Benchmark for H4NF (P63mc)

Lattice constant a
- calculated, r2SCAN: 4.414 Å
- calculated, HSE06: 4.418 Å
- calculated, PBE: 4.445 Å
- calculated, PBEsol: 4.399 Å
- calculated, LDA: 4.341 Å
- expt.: 4.436 Å (diffraction)

Volume
- calculated, rev-vdW-DF2: 10.31 Å³/atom
- calculated, r2SCAN: 10.02 Å³/atom
- calculated, MS1: 10.16 Å³/atom
- calculated, optB86b-vdW: 10.25 Å³/atom
- calculated, PBE: 10.29 Å³/atom
- calculated, CHGNet 0.3.0+D3(BJ) (machine-learned potential): 9.995 Å³/atom
- calculated, PET-OMat-S (machine-learned potential): 10.24 Å³/atom
- calculated, PET-MAD-S 1.6 (machine-learned potential): 10.04 Å³/atom
- calculated, HSE06: 10.09 Å³/atom
- calculated, r2SCAN+D3(BJ): 10.04 Å³/atom
- calculated, r2SCAN+D3: 10.04 Å³/atom
- calculated, PBEsol: 9.9 Å³/atom
- calculated, LDA: 9.399 Å³/atom
- calculated, MACE-MPA-0 (machine-learned potential): 10.15 Å³/atom
- expt.: 10.17 Å³/atom (diffraction)

Highest zone-center phonon (calculated without LO-TO splitting)
- calculated, PBE: 3084 cm⁻¹
- calculated, PBEsol: 3055 cm⁻¹
- calculated, r2SCAN: 3189 cm⁻¹
- calculated, LDA: 3058 cm⁻¹
- expt.: 2876 cm⁻¹ (powder, Raman spectroscopy)

Formation energy
- calculated, PBE: -0.923 eV/atom
- calculated, rev-vdW-DF2: -0.906 eV/atom
- calculated, r2SCAN+rVV10: -0.951 eV/atom
- calculated, HSE06: -0.952 eV/atom
- calculated, r2SCAN+D3: -0.95 eV/atom
- calculated, optB86b-vdW: -0.909 eV/atom
- expt.: -464 kJ/mol, or -0.8015 eV/atom (formation enthalpy, solid, 298 K)
- expt.: -111.6 kcal/mol, or -0.8066 eV/atom (formation enthalpy, solid, 298 K)

Density
- calculated, r2SCAN+D3: 1.02 g/cm³
- calculated, PBEsol: 1.027 g/cm³
- calculated, HSE06: 1.01 g/cm³
- calculated, optB86b-vdW: 1 g/cm³
- calculated, rev-vdW-DF2: 0.99 g/cm³
- calculated, r2SCAN+rVV10: 1.02 g/cm³
- calculated, LDA: 1.071 g/cm³
- calculated, r2SCAN: 1.011 g/cm³
- calculated, PBE: 0.99 g/cm³
- expt.: 1.015 g/cm³ (solid, printed as specific gravity)
- expt.: 1.009 g/cm³ (solid, 298 K, hexagonal)
- expt.: 1 g/cm³ (solid, 298 K)
- expt.: 1.0092 g/cm³ (wurtzite (B4))

Lattice constant c
- calculated, r2SCAN: 7.13 Å
- calculated, PBEsol: 7.146 Å
- calculated, LDA: 7.038 Å
- calculated, HSE06: 7.168 Å
- calculated, PBE: 7.214 Å
- expt.: 7.163 Å (wurtzite, X-ray diffraction)
- expt.: 7.158 Å (diffraction)
- expt.: 7.165 Å (wurtzite, 298 K)
- expt.: 7.17 Å (hexagonal, ice Ih-type, 300 K)